First-principles data

Q: What does TASK give for zinc-blende ZnS (under +3% shear between [110] and [001])?
A: The calculated smallest direct gap is 3.718 eV.
Measurements on unstrained ZnS (zinc blende, F-43m) find a band gap of 3.68 eV (direct, bulk).

Task: estimate the rVV10 result for IO2F (Cc) (+3% biaxial strain in the (010) plane, other dimensions held).
Answer: mean distance to the nearest neighbour 1.877 Å, shortest distance from O to its first shell of neighbours 1.790 Å and longest distance from O to its first shell of neighbours 1.879 Å

Task: estimate the PBEsol result for ordered In0.75Ga0.25P (Amm2).
Answer: calculated smallest direct gap 0.544 eV
Experiment gives In0.75Ga0.25P (P63mc) a band gap of 1.6 eV (nanostructure, 10 K, photoluminescence assigned to band-to-band emission).

Task: estimate the r²SCAN result for MgCu2GeTe4 (I-42m) (remark: without LO-TO splitting).
Answer: highest zone-center phonon frequency 262 cm⁻¹

Q: What does LDA give for AgMg2Sb (Fm-3m) (remark: without LO-TO splitting)?
A: The highest zone-center phonon frequency is 201 cm⁻¹.

Q: What does r²SCAN give for Ni3MnS4 (P-43m) (-0.75% (110) biaxial strain) (remark: without LO-TO splitting)?
A: The highest zone-center phonon frequency is 437 cm⁻¹.

Task: estimate the HSE06 result for Cu4PtAl (F-43m).
Answer: calculated band gap 0.00 eV

Q: What does PBEsol give for Cu2Ag (Fd-3m)?
A: The Drude plasma energy (mean over directions) is 6.838 eV and the resistivity times mean free path, ρλ (mean over directions) is 9.389 10⁻¹⁶ Ω m².

Q: What does PBEsol give for CrLiSe2 (R3m)?
A: The lowest optical phonon at the zone centre (negative if imaginary) is 127.5 cm⁻¹.

Q: What does LDA give for Nb7TaHf (Cm)?
A: The density of states within about 0.4 eV of the Fermi level is 1.421 states/eV per atom.

Task: estimate the MS1 result for MgO (I4/m).
Answer: calculated band gap 3.83 eV
As measured, MgO (Fm-3m) has a band gap of 7.83 eV.

Task: estimate the HSE06 result for PbRhHfLi (F-43m).
Answer: calculated band gap 1.62 eV

Task: estimate the PBEsol result for LaMnAsO6 (P312) (on the lattice of LaMnSbO6).
Answer: lowest optical phonon at the zone centre (negative if imaginary) 100.5 cm⁻¹

Task: estimate the PBEsol result for Zn3BeS4 (P-43m).
Answer: mean electron effective mass 0.23 electron masses

Q: What does HSE06 give for Au3InSnBi (R3)?
A: The lowest optical phonon at the zone centre (negative if imaginary) is 29.93 cm⁻¹.

Task: estimate the r²SCAN result for Ni2RbCs3O4 (Amm2).
Answer: formation energy -1.30 eV per atom

Task: estimate the rVV10 result for PtMo (Pmma).
Answer: density of states within about 0.2 eV of the Fermi level 0.780 states/eV per atom and mean Fermi velocity 3.518 10⁵ m/s

Task: estimate the PET-MAD-S 1.6 (machine-learned potential) result for ZnHfSc2 (P4/mmm).
Answer: bulk modulus 69 GPa

Q: What does r²SCAN give for Al4InSbAs4 (R3m) (-1% (11-20) biaxial strain)?
A: The lowest optical phonon at the zone centre (negative if imaginary) is 39.28 cm⁻¹.

Task: estimate the PBE0+SOC result for Sn2PbTe3 (Immm).
Answer: calculated band gap 0.62 eV

Task: estimate the PET-MAD-S 1.6 (machine-learned potential) result for Cu2SrSe2 (I4/mmm) (remark: without LO-TO splitting).
Answer: highest zone-center phonon frequency 193 cm⁻¹

Task: estimate the PET-OMAD-S (machine-learned potential) result for Sn4SrSe5 (Immm) (-2% [010] uniaxial strain).
Answer: lowest optical phonon at the zone centre (negative if imaginary) 39.08 cm⁻¹

Q: What does evGW@r2SCAN give for LaRbSe2 (P-3m1)?
A: The calculated band gap is 4.14 eV.

Q: What does PBEsol give for AlGa2Zr (P4/mmm)?
A: The formation energy is -0.51 eV per atom.